With r²SCAN, we obtain for an I dopant on a Se site (I_Se) (next to 3 Bi) in a sheet of Bi3SbSe3Te3 (1 in 6) a work function of 4.4 eV.

Calculations on KCoMnAs2 [I-4m2] with PET-OMat-S (machine-learned potential) yield a volume of 21 Å³ per atom.

With PBEsol+D3(BJ), we obtain for a (010) thin film of KO3Cl (about 11 Å thick, with Se for the outermost O) an electron affinity of 3.6 eV.

Calculations on W3Pd3Si2Ge [P-6] with GGA-PBEsol yield a density of 12.77 g/cm³, a mean distance to the nearest neighbour of 2.447 Å, a lattice constant a of 6.216 Å, a lattice constant c of 3.885 Å, a mean distance from Ge to its 3 nearest neighbours of 2.363 Å and a mean distance from Si to its 3 nearest neighbours of 2.429 Å.

Calculations on Co2B (dicobalt boride) [I4/mcm] with GGA-PBE yield a calculated band gap of 0.0 eV. Experimentally, it has a band gap of 0 eV (a metal, no gap).

Calculations on YGaO3(001) surface [C2/m] (12.0 Å film) with GGA-PBE (remark: doubtful: it includes the strain energy of another functional's geometry) yield a surface energy of 1.4 J/m².

With MEAM (force field), we obtain for MnCo3 [R-3m] a volume of 11 Å³ per atom.

Calculations on the (11-20) surface of LiInO2 [R-3m] (6.4 Å film) with PBE0@PBE yield an electron affinity of 3.4 eV.

With DFT-LDA, we obtain for O substituting for C in TiMo3C2N2 [P-3m1] (25% O) a density of states within about 0.4 eV of the Fermi level of 0.415 states/eV per atom.

With PBE+D3(BJ), we obtain for ordered In0.5Al0.5P0.5As0.5(11-20) surface [R3m] (12.4 Å film) (remark: doubtful: it includes the strain energy of another functional's geometry) a surface energy of 0.7 J/m².

With PBE+D3(BJ), we obtain for Sn3ZnO4 [Amm2] an energy of formation of -1.3 eV per atom.

Calculations on a free-standing 2D crystal of MoReSe4 [Cm] (2 layers) with rev-vdW-DF2 yield a work function of 4.5 eV.

With GGA-PBEsol, we obtain for a (111) thin film of Cu3Ni (about 8 Å thick) a lattice constant a of 5.000 Å, a mean distance to the nearest neighbour of 2.469 Å and a height between the outermost atoms of 6.113 Å.

Calculations on a free-standing 2D crystal of MgPbO2 [P4mm] (2 layers) with r2SCAN+rVV10 yield a cleavage energy of 0.3 J/m².

Calculations on an Al dopant on a Sn site (Al_Sn) (9-fold site) in SnPS3 [Pc] (25% Al) with DFT-LDA yield a net spin moment of the cell of 1 μB and a largest spin moment on one atom of 0.393 μB.

Calculations on CoCu [P-6m2] with SevenNet-0 (machine-learned potential) yield an elastic constant C44 of 37.56 GPa.

Calculations on a neutral O-site vacancy (V_O) in α-tin monoxide (under -0.75% of biaxial strain in the (001) plane, 32-atom cell) with r²SCAN yield a density of states within about 0.4 eV of the Fermi level of 0.041 states/eV per atom.

With DFT-LDA, we obtain for ScGa3O6 [R3] (remark: doubtful: it includes the strain energy of another functional's geometry) an energy of formation of -2.5 eV per atom.

Calculations on the (100) surface of OsRuAl4 [C2/m] (8.4 Å film) with WC yield a calculated band gap of 0.0 eV.

Calculations on LiAsSe2(110) surface [C2/m] (16.2 Å film) with HSE06@PBE yield a calculated smallest direct gap of 0.491 eV. When bulk LiAsSe2 (Cc) is measured, the band gap is 1.11 eV (powder).

Calculations on a free-standing 2D crystal of orthorhombic germanium monosulfide (1 layer) with DFT-LDA yield a calculated band gap of 1.2 eV. Experiment gives GeS (Pnma) a band gap of 1.6 eV (nanostructure, 60 layers, absorption edge).

With DFT-LDA, we obtain for a free-standing 2D crystal of BiSbSe2Te [R3m] (3 layers) an ionization potential of 5.5 eV.

With SevenNet-0 (machine-learned potential), we obtain for In2AlSb2As(11-20) surface [P3m1] (4.4 Å film) a surface energy of 0.3 J/m².

Calculations on Li2HfN2(10-11) surface [P-3m1] (7.5 Å film) with GGA-PBE yield a surface energy of 2.0 J/m².